| formula | space group | case | lab value | theory | remark | result |
|---|---|---|---|---|---|---|
| MgTi₂O₄ | Fd-3m, #227 | +2% biaxial strain in the (001) plane | - | DFT (PBEsol) | - | density of states within about 0.4 eV of the Fermi level 0.583 states/eV per atom; spin polarisation near the Fermi level 6.55 %; largest spin moment on one atom 0.118 μB |
| SrPbNd₄O₈ | Amm2, #38 | - | - | DFT (PBE) | - | electron effective mass 4.30 electron masses |
| Ta | Im-3m, #229 | - | volume 18.06 Å³/atom (diffraction) | RPBE | - | volume 18.6 Å³ per atom |
| HfZr₂TiN₄ | Pmm2, #25 | -1% biaxial strain in the (001) plane | - | r2SCAN meta-GGA | - | longest distance from N to its first shell of neighbours 2.308 Å; strain normal to the (001) plane 0.545 % |
| ordered Mg₀.₅Zn₀.₅O | R-3m, #166 | -1% biaxial strain in the (0001) plane | - | DFT (PBE) | - | volume 9.8 Å³ per atom |
| Cr₃NiAs₄ | P-3m1, #164 | - | - | DFT-LDA | doubtful: it includes the strain energy of another functional's geometry | formation energy -0.08 eV per atom |
| α-quartz GeO₂ | - | - | C44 38.6 GPa (single crystal, Brillouin scattering), longitudinal speed of sound 4.1 km/s (α-quartz, polycrystal), transverse speed of sound 2.55 km/s (α-quartz, polycrystal); GeO2 (amorphous, vitreous): Poisson's ratio 0.19 (77 K); GeO2 (tetragonal, P42/mnm): Debye temperature 870 K | rigid-ion Morse (force field) | - | elastic constant C44 19.82 GPa; Poisson's ratio (Hill average) -0.124; longitudinal speed of sound in a polycrystal 3.331 km/s; transverse speed of sound in a polycrystal 2.482 km/s; elastic Debye temperature 311.3 K |
| ordered WS₁.₅Se₀.₅ | P3m1, #156 | -2.4% biaxial strain in the (0001) plane | - | PBE+D3(BJ) | - | calculated band gap 0.88 eV |
| ordered Sn₀.₂₅Si₀.₇₅O₂ | Immm, #71 | - | - | DFT (PBE) | - | lowest optical phonon at the zone centre (negative if imaginary) -136.6 cm⁻¹ |
| Cu₂ScAlO₄ | P-3m1, #164 | - | - | r2SCAN meta-GGA | - | formation energy -2.37 eV per atom |
| cubic VO | - | +1.5% biaxial strain in the (110) plane | - | MACE-MPA-0 (machine-learned potential) | - | energy relative to the unstrained cell 3.652 meV/atom; mean in-plane stress, positive in tension 3.649 GPa |
| Ca2ZnCl6 | - | sheet | - | HSE06@PBE | - | ionization energy 8.91 eV |